| Compound | Symmetry | expt. | Theory | Result |
|---|---|---|---|---|
| pyrite-type MnSe2 | - | - | B3LYP | calculated E_gap 2.16 eV |
| FeTe2O5Br | #14 | ordered moment = 4.02 μB (single crystal, for Fe, amplitude of incommensurate modulated moment, combined 1.8 K and 5 K data, neutron diffraction) | r2SCAN+rVV10 | spin moment per Fe atom 3.83 Bohr magnetons |
| InAlP2 | I-42d | Al0.5In0.5P (alloy, F-43m): smallest direct gap = 2.69 eV (film, 5 K) | r2SCANh | calculated E_gap 2.45 eV |
| CoP2 | #14 | - | DFT-r2SCAN | E_coh 4.35 eV atom⁻¹ |